Computed values

crystal; space group; case; functional; remark; result; lab value
ordered W0.5Mo0.5Se2; -; 2D sheet; hybrid DFT (HSE06); -; calculated electronic band gap 2.1 eV; -
C1 Hf1 N1 Ti1; #123; -; DFT-PBE; -; "unit-cell edge length a 3.138 Å; cell length c 4.503 Å; mass per unit volume 9.452 g/cc; average nearest-neighbor distance ⟨dNN⟩ 2.219 Å; shortest Ti–neighbor distance in the first coordination shell 2.219 Å; longest Ti bond length in the first coordination shell 2.252 Å"; -
I2 In1 Tl1; #123; -; r2SCAN+rVV10; -; calculated Eg^dir 1.688 eV; -
Y2ScGaN4; R-3m; -; DFT-PBE; without LO-TO splitting; highest-frequency Γ mode without LO–TO splitting 589 1/cm; -
2H-AlN; -; -2% uniaxial strain along [0001]; GW (G0W0 from LDA); -; calculated Eg^dir 5.673 eV; unstrained AlN (wurtzite, P63mc): band gap = 6.2 eV (298 K)
Pb3 S1 Se2 Sn1 Te1; #25; -; hybrid DFT (HSE06); doubtful: it includes the strain energy of another functional's geometry; energy relative to the Pmmm ordering 9.730 meV atom⁻¹; -
trigonal Se; #154; +1.6% biaxial strain in the (0001) plane; PBE+D3(BJ); without LO-TO splitting; highest-frequency Γ mode without LO–TO splitting 206 1/cm; unstrained Se (trigonal, P3121): highest zone-centre phonon = 233 cm⁻¹ (vibrational spectroscopy)
Al2 Co1 Ni2 Ti1; #38; -; PET-OMat-S (machine-learned potential); -; atomic volume 13 Å3/atom; -
Cr1 In1 Mn2 O5; #194; -; DFT (r2SCAN); -; maximum local spin moment 4.460 Bohr magnetons; -
Cu6 Fe1 Ge1 S8; #216; at 20 GPa; DFT-PBEsol; -; magnetic moment per atom 0.0 μB per atom; -
Hf1 Mo1 O6 Sr1; #216; -; PET-MAD-S 1.6 (machine-learned potential); -; atomic volume 14 Å3/atom; -
hexagonal WC; #187; -; DFT-PBE; -; atomic volume 10 Å3/atom; volume = 10.38 Å³/atom (diffraction)
Co1 Fe1 Mn2; #25; -; DFT-PBE; doubtful; calculated electronic band gap 0.0 eV; -
PdWSe4; P2/m; -; rev-vdW-DF2; -; density of states within about 0.2 eV of the Fermi energy 0.592 states/eV per atom; -
As1 Mg1 Na1; #129; -1.5% uniaxial strain along [100]; DFT-PBEsol; doubtful; ε(0) 16; -
Br1 I2 Pb1 Rb1; #123; at 3 GPa; DFT-PBEsol; -; min. optical phonon freq. at Γ (imag. as negative) -31.03 1/cm; -
O6 Re1 W1; #127; -; DFT-PBEsol; -; "mass per unit volume 7.173 g/cc; average nearest-neighbor distance ⟨dNN⟩ 1.888 Å; unit-cell edge length a 5.335 Å; cell length c 7.582 Å; average distance from the Re site to its 6 nearest neighbors 1.883 Å"; -
Ga2 In2 P3 Sb1; #35; +5.4% shear strain between [100] and [010]; PBE+D3; -; "energy relative to the unstrained structure 5.196 meV atom⁻¹; σ_shear 1.206 GPa"; -
PbCdTe2; R-3m; -; r2SCAN+rVV10; doubtful; density of states within about 0.2 eV of the Fermi energy 0.053 states/eV per atom; -
Cd1 S1; #187; -; DFT (r2SCAN); doubtful; density of states within about 0.4 eV of the Fermi energy 0.104 states/eV per atom; -
CrCl3; R-3; on the lattice of CrBr3; r2SCAN+rVV10; -; min. optical phonon freq. at Γ (imag. as negative) 101.9 1/cm; -
ordered Sc0.75Ga0.25N; #221; -; DFT-PBE; -; atomic volume 11 Å3/atom; -
Sr2TiZrO6; I4/m; -; vdW-DF2; -; calculated Eg^dir 2.750 eV; -
Fe2 Si1 V1; #225; on the lattice of MnFe2Si; DFT (LDA); -; magnetic moment per atom 0.2 μB per atom; -